1. YScInN3 (C2/m, #12), under an applied pressure of 16 GPa: DFT-HSE06 calculated smallest direct gap 2.619 eV
2. InAlN2 (P3m1, #156), +1% axial strain in the [0001] direction: GW (G0W0 from PBE) calculated smallest direct gap 1.680 eV; vs measured: Al0.5In0.5N (alloy, wurtzite, P63mc): optical gap 2.56 eV (film, sputtered on sapphire, degenerate n-type 10^20-10^21 cm-3, Burstein-Moss shifted)
3. MgZnO2 (P-4m2), -1% biaxial strain in the (001) plane: DFT-r2SCAN calculated smallest direct gap 2.505 eV; vs measured: MgZnO2 (alloy, P63mc): band gap 4.5 eV (film)
4. GeSi3 (P3m1, #156), biaxial ε_∥ = -1%, (10-10) plane: PW91 calculated smallest direct gap 0.633 eV
5. PbHgSSe (R3m, #160), under an applied pressure of 3 GPa: HSE06@PBE calculated smallest direct gap 1.267 eV
6. W4S7Se (P3m1): PBE0@PBE calculated smallest direct gap 2.549 eV
7. Si2GeSn (R3m, #160), +1.6% axial strain in the [1-100] direction: DFT-HSE06 calculated smallest direct gap 0.323 eV
8. Y3InGa3AlN8 (Pm, #6), +2% axial strain in the [001] direction: HSE06@PBE calculated smallest direct gap 2.636 eV
9. InTe (R3m), on the lattice of InSe: r²SCAN+D4 calculated smallest direct gap 1.501 eV; vs measured: unstrained InTe (tetragonal TlSe-type, I4/mcm): band gap 0.4 eV (77 K, scanning tunnelling spectroscopy)
10. MgCdS2 (P3m1): DFT-PBE calculated smallest direct gap 1.921 eV
11. Mg3ZnO4 (Cm): DFT (LDA) calculated smallest direct gap 2.542 eV
12. SrCu2O2 (I41/amd, #141), biaxial ε_∥ = +2%, (001) plane: DFT-PBE calculated smallest direct gap 1.765 eV; vs measured: unstrained SrCu2O2 (tetragonal, I41/amd): optical gap 3.3 eV (direct, approximate)
13. spinel Hf3N4: optB88-vdW calculated smallest direct gap 1.016 eV; vs measured: Hf3N4 (cubic Th3P4 type, I-43d): band gap 1.8 eV (nearly direct; spectroscopy combined with theory, soft X-ray spectroscopy)
14. Ga2SeS, two-dimensional (2D) nanosheet, -2% in-plane biaxial strain: PBE+D3(BJ) calculated smallest direct gap 2.469 eV
15. Ba2LaNbS6 (C2/m): DFT-PBE calculated smallest direct gap 0.783 eV
16. Tl2ClI (Amm2, #38): HSE06@PBE calculated smallest direct gap 2.096 eV